Calculated properties

Compound	Symmetry	System	Theory	Remark	Result	expt.
Th3B2C3	P2/m	Ga dopant on a B site (Ga_B), 1 out of 8	r2SCAN meta-GGA	-	lattice constant a 3.725 Å; lattice constant b 3.826 Å; lattice constant c 9.361 Å; mean distance from the doped site to its nearest neighbour 1.921 Å; change in volume per atom 1.370 %	-
HP3-SiS2	-	(110) face, t_film = 9.5 Å	DFT (PBEsol)	-	mean distance to the nearest neighbour 2.084 Å; distance between the film's outermost nuclei 9.330 Å; shortest distance between two atoms 1.947 Å	-
Co3Al4	C2/m	-	PW91	-	density of states within about 0.2 eV of the Fermi level 0.878 states/eV per atom	-
baddeleyite-type NbNO	-	(010) face, t_film = 7.5 Å	HSE06@PBE	-	computed smallest direct gap 1.936 eV	NbNO (P21/c): optical gap = 2.1 eV (at an unstated temperature, on a film)
In3Al3SbP2As3	P31m	-	SevenNet-0 (machine-learned potential)	-	volume 26 Å³ per atom	-
SrCu2B2O6	I4/mcm	-	HSE06 hybrid DFT	not the ground state	net magnetic moment 0.2 μB per atom	-
Ti	P6/mmm	(0001) face, t_film = 6.5 Å	r2SCAN meta-GGA	-	computed band gap 0.0 eV	bulk Ti (hexagonal): band gap = 0 eV (a metal, no gap)
AuCuSnBi	P3m1	(11-20) face, t_film = 6.5 Å	r2SCAN meta-GGA	-	work function 4.5 eV	-